Compound, Symmetry, System, Theory, Remark, Result, measured
ordered SnSSe0.5Te0.5, "P3m1, trigonal", -, r2SCAN+rVV10, doubtful: it includes the strain energy of another functional's geometry, E_form -0.37 eV/atom, -
ordered GaP0.75Sb0.25, "Amm2, orthorhombic", -, SCAN, -, calculated bandgap energy 0.48 eV, -
wurtzite CdS, P63mc, -1.6% uniaxial strain along [11-20], WC, -, energy difference ΔE with respect to the unstrained lattice 0.948 meV atom⁻¹; tension-positive uniaxial stress -0.761 GPa, -
TaZrCl6, "Fm-3m, cubic", -, r2SCAN meta-GGA, -, electronic DOS in a window of about ±0.2 eV centered on the Fermi energy 0.532 states/eV per atom, -
Mn2FeNi3, Pmmm, -2% uniaxial strain along [100], vdW-DF-cx, -, net magnetization 0.97 μ_B/atom, -
Zn5MgSe3Te3, "P3m1, trigonal", applied [11-20]–[0001] shear of +2.25%, CHGNet 0.3.0 (machine-learned potential), -, energy difference ΔE with respect to the unstrained lattice 0.216 meV atom⁻¹; tangential stress 0.127 GPa, -
NaCoF3, Cmcm, -, HSE06 hybrid DFT, -, max. atomic spin moment ms 2.771 μ_B, "NaCoF3 (Pnma): ordered moment = 2.89 μB (for Co, 4 K, powder neutron diffraction)"
Ta4ZrN5, P-6m2, -, DFT (PBE), doubtful: it includes the strain energy of another functional's geometry, E_form -1.18 eV/atom, -
Ti2La3N3O4, "I-4m2, tetragonal", -1% [001] uniaxial strain, DFT (PBEsol), -, harmonic mean of the directional hole effective masses 0.536 m0; energy difference ΔE with respect to the unstrained lattice 0.940 meV atom⁻¹; tension-positive uniaxial stress -2.215 GPa, -
CoSb6Te2, "P-62m, hexagonal", -, DFT-LDA, -, E_form 0.13 eV/atom, -
LaMg2, "P63/mmc, hexagonal", -, DFT-LDA, -, volume per atom 25.7 Å³/atom, LaMg2 (Fd-3m): volume = 28.14 Å³/atom (diffraction)
Al2NiRu, "P4/mmm, tetragonal", +1.6% [001] uniaxial strain, PET-OMat-S (machine-learned potential), -, energy difference ΔE with respect to the unstrained lattice 2.280 meV atom⁻¹; tension-positive uniaxial stress 3.405 GPa, -